Calculated properties

Ba2Au6AgZn (0 1 0) (C2/m) (6.9 Å thick layer) was studied in HSE06, where its calculated bandgap equals 0.00 eV.
Within r²SCAN+SOC, PdAgSn4 (P4/mmm) (remark: doubtful: it includes the strain energy of another functional's geometry) is found to have an E_form of -0.10 eV/atom.
Within r2SCAN, a neutral vanadium-on-Ag antisite in K2AgVS4 (C2/c) (32-atom cell, μi = μi(pure element)) is found to have a defect formation enthalpy ΔHf of -1.62 eV.
The Cd_Mg defect (4-fold site) in Mg2SiO4 (Cmc2_1) (1 out of 20) was studied in HSE06, where its lattice parameter a equals 2.772 angstrom, its unit-cell parameter b equals 9.421 angstrom, its lattice parameter c equals 9.400 angstrom and its ΔV_atom/V_atom equals 1.445 %.
Within LDA, the O_i^0 defect in Zr2ZnGa3 (R-3m) (24-atom cell, μi = μi(pure element)) (remark: doubtful: it includes the strain energy of another functional's geometry) is found to have a defect formation enthalpy ΔHf of -2.49 eV.
Within r2SCAN, a neutral Cs vacancy in Cs2MgCrH6 (P-3m1) (30-atom cell, from the pure elements) is found to have a defect formation enthalpy ΔHf of 1.04 eV.
Within HSE06+D3(BJ), a freestanding sheet of Sn2Se3 (P-3m1) (1L) is found to have a calculated bandgap of 0.00 eV.
Within AM05, Zr3Pd4 (R-3) is found to have an electronic density of states near the Fermi level (within about 0.4 eV) of 0.815 states/eV per atom.
A neutral Cs vacancy in Cs2NbSBr5 (I4mm) (36-atom cell, from the pure elements) was studied in PBEsol, where its defect formation enthalpy ΔHf equals 4.66 eV.
PbCd2STe2 (11-20) (P3m1) (11.7 Å thick layer) was studied in HSE06, where its calculated direct gap Eg,dir equals 2.293 eV.
Within BLYP+D3, the P_O defect (next to 1 Zn) in Sr2ZnO3 (Immm) (1 out of 15) (remark: doubtful) is found to have a calculated maximum gap around the Fermi energy of 0.928 eV.
Within HISS, Sc7Te (Cmcm) is found to have an electronic density of states near the Fermi level (within about 0.4 eV) of 0.799 states/eV per atom.
Within r2SCAN, Mo4GaGeC2 (11-20) (P-6m2) (4.6 Å thick layer) is found to have a surface energy of 2.15 J m-2.
Within PBEsol, the Si_Au^0 defect (4-fold site) in GdAu2Si2 (P4/nmm) (supercell of 30 atoms) is found to have an electronic density of states near the Fermi level (within about 0.4 eV) of 0.941 states/eV per atom, a spin polarization near the Fermi level of -70.08 %, a total spin magnetic moment of the cell of 41.72 μ_B and a largest on-site spin moment of 6.954 μ_B.
Within PET-OMAD-S (machine-learned potential), the Se_i^0 defect in Cd4HgZnSe6 (P3m1) (48-atom cell, μi = μi(pure element)) is found to have a defect formation enthalpy ΔHf of 1.32 eV.
NaRhSe2 (R-3m) was studied in PBEsol, where its effective mass of electrons equals 0.25 mₑ.
The S_N defect (next to 2 Hf, 2 Ti and 2 Zr) in ordered Hf0.5ZrTi0.5N (Amm2) (1 out of 8) was studied in vdW-DF, where its electronic density of states near the Fermi level (within about 0.4 eV) equals 0.510 states/eV per atom.
Within PBEsol, Rb2CdSnTe4 (I-42m) is found to have an effective mass of electrons of 0.30 mₑ.
La2Pd6Al (10-10) (P-3m1) (5.0 Å thick layer) was studied in PBEsol, where its surface energy equals 1.32 J m-2.
Within PBEsol, Fe2Ni (0 0 1) (Cmcm) (8.5 Å thick layer) is found to have a surface energy of 2.70 J m-2.
Within TASK, Nb4W3 (R-3m) is found to have an electronic density of states near the Fermi level (within about 0.2 eV) of 0.741 states/eV per atom.
Within PET-MAD-S 1.6 (machine-learned potential), ordered In0.5Al0.5P0.25Sb0.75 (0 1 0) (Cm) (8.7 Å thick layer) is found to have a surface energy of 0.56 J m-2.
Within r2SCAN, the (010) surface of CdZn4S5 (Imm2) (9.6 Å film) is found to have a surface energy of 0.53 J m-2.
The Se_S defect in La6SbTe3S2 (C2/m) (1 out of 6) was studied in r2SCAN, where its lattice parameter a equals 7.679 angstrom, its unit-cell parameter b equals 13.30 angstrom, its lattice parameter c equals 7.862 angstrom, its average bond length at the dopant site (6 nearest neighbors) equals 3.074 angstrom and its ΔV_atom/V_atom equals 0.595 %.
A freestanding sheet of NbCr2Se6 (C2/m) (2L) was studied in rVV10, where its electronic density of states near the Fermi level (within about 0.2 eV) equals 0.431 states/eV per atom, its spin polarization near the Fermi level equals 59.37 % and its largest on-site spin moment equals 2.567 μ_B.
In experiments on Te (P3121), the volume is 33.94 Å³/atom (diffraction). Within r²SCAN+D3(BJ)-ATM+SOC, Te (C2) is found to have a cell volume per atom of 34.8 A^3/atom.
The Sc_Ga^0 defect in ordered Sc0.4Ga0.4Al0.2N (C2/m) (supercell of 30 atoms) was studied in PBEsol, where its calculated maximum gap around the Fermi energy equals 1.288 eV and its calculated energy of the lowest unoccupied state relative to the highest occupied state equals 1.288 eV.
As measured, WSi2 (I4/mmm) has a volume of 13.48 Å³/atom (diffraction). WSi2 (Cmcm) was studied in r2SCAN, where its cell volume per atom equals 13.7 A^3/atom.
LaNi3Zn2 (Cmcm) was studied in HSE06, where its calculated bandgap equals 0.00 eV.
The Mg_Mn defect in Mn2Al (I4/mmm) (1 out of 18) was studied in MACE-MPA-0 (machine-learned potential), where its substitution energy equals 1.65 eV.
Within PET-MAD-S 1.6 (machine-learned potential), Sr2MgPd4Sb3 (P-4m2) is found to have an E_form of -0.87 eV/atom.
A neutral Al-on-Ti antisite in TiAl2 (Pmmn) (24-atom cell) was studied in PBEsol, where its electronic density of states near the Fermi level (within about 0.4 eV) equals 0.661 states/eV per atom.